Calculated properties

We ran DFT-r2SCAN on the (0001) surface of CoNi2Cu2 in P-3m1 (10.2 Å film) and found that its surface formation energy is 1.6 J m⁻².
We ran DFT (LDA) on KGdS2 in No. 166 and found that its magnetic moment per atom is 1.8 μ_B/atom.
When the (11-20) ZnO surface in No. 160 (4.8 Å film) is calculated with DFT-r2SCAN, the surface formation energy is 1.2 J m⁻².
We ran HSE06@PBE on LaSO in Cmce and found that its theoretical Eg is 2.5 eV. When it is measured, the band gap is 2.56 eV (powder, diffuse reflectance).
When the (110) surface of In2AsSb in I-42d (6.7 Å film) is calculated with MS-B86bl (remark: doubtful: it includes the strain energy of another functional's geometry), the surface formation energy is 0.4 J m⁻².
When a zinc atom occupying a copper lattice site (next to 8 Al and 2 Ru) in RuIrCu2Al8 in No. 89 (1 in 8) is calculated with SevenNet-0 (machine-learned potential), the substitution energy E_sub is 0.4 eV.
When a zinc atom occupying a nickel lattice site in TiNiAl5 in No. 123 (1 in 4) is calculated with SevenNet-0 (machine-learned potential), the substitution energy E_sub is 1.8 eV.
When a neutral cesium-site vacancy in Cs2NiCl5 in No. 107 (32-atom cell) is calculated with PBEsol+DMFT, the largest persistent d-electron local moment in the paramagnet is 0.918 Bohr magnetons and the largest instantaneous d-electron local moment is 1.349 Bohr magnetons.
We ran DFT-r2SCAN on the (100) HfTi2Si2 surface in No. 127 (3.4 Å film) and found that its density of states within about 0.2 eV of the Fermi energy is 1.352 states/eV per atom.
We ran SCAN+rVV10 on Cs2Cd2SPo2 in No. 12 and found that its theoretical largest energy gap near the Fermi level is 1.244 eV and its theoretical HOMO-LUMO energy gap ΔEHL is 1.244 eV.
When the (010) surface of orthorhombic MnNiGe in Pnma (3.6 Å film) is calculated with DFT-r2SCAN, the density of states within about 0.2 eV of the Fermi energy is 0.467 states/eV per atom, the spin polarization around the Fermi energy is -10.21 % and the maximum atom-resolved spin moment is 4.052 Bohr magnetons.
When Fe16CoPt11Ni4 in No. 8 is calculated with WC, the density of states within about 0.4 eV of the Fermi energy is 0.779 states/eV per atom, the spin polarization around the Fermi energy is -47.18 % and the maximum atom-resolved spin moment is 2.943 Bohr magnetons.
We ran r²SCAN+D3(BJ) on the (001) WPt12 surface in No. 204 (7.4 Å film) (remark: doubtful: it includes the strain energy of another functional's geometry) and found that its surface formation energy is 2.4 J m⁻².
We ran optPBE-vdW on KNa2LaI6 in R3 and found that its theoretical Eg is 2.9 eV.
When the (10-11) Ta2Mo5 surface in No. 166 (7.6 Å film) is calculated with r²SCAN+SOC, the surface formation energy is 3.5 J m⁻².
When Mo3MnRu2 in P4/mmm is calculated with DFT-PBEsol, the density of states within about 0.4 eV of the Fermi energy is 1.180 states/eV per atom, the spin polarization around the Fermi energy is -2.65 % and the maximum atom-resolved spin moment is 0.546 Bohr magnetons.